When Bi2MgSr2 [Cmc2_1, No. 36] is calculated with B3LYP, the calculated E_gap is 1.5 eV.

We ran optB86b-vdW on CoH6LiPb [P3m1, No. 156] and found that its electron effective mass is 1.15 m_e.

When Ta2Cr3C2N3 [P3m1] is calculated with MACE-MPA-0 (machine-learned potential), the incompressibility is 250 GPa.

When AsSc4SnTe2 [P2/m, No. 10] is calculated with LDA, the electronic DOS in a window of about ±0.2 eV centered on the Fermi energy is 0.390 states/eV per atom.

When PtPd7 [Cmmm] (+3% uniaxial strain along [001]) is calculated with PBEsol, the electronic DOS in a window of about ±0.2 eV centered on the Fermi energy is 2.070 states/eV per atom, the strain energy is 3.925 meV per atom and the uniaxial tensile stress (negative in compression) is 3.230 GPa.

When MoP [P6_3/mmc, No. 194] ((0001) biaxial strain, ε_∥ = +2%, ε_⊥ = 0) is calculated with TPSS, the calculated E_gap is 0.0 eV. Experimentally, unstrained MoP (P-6m2) has a band gap of 0 eV (a metal, no gap).

We ran SevenNet-0 (machine-learned potential) on As2Mg2PSbSi2 [P1, No. 1] (remark: without LO-TO splitting) and found that its ω_max(Γ) is 422 cm-1.

When AgAu5Sn4Sb4 [P-1] is calculated with PET-OMAD-S (machine-learned potential), the average volume per atom is 24 A^3/atom.